DFT results

NiS (nickel(II) sulfide) (F-43m)
functional: LDA
V/N: 15.0 Å³ per atom
observed: NiS (R3m): volume 13.96 Å³/atom (diffraction)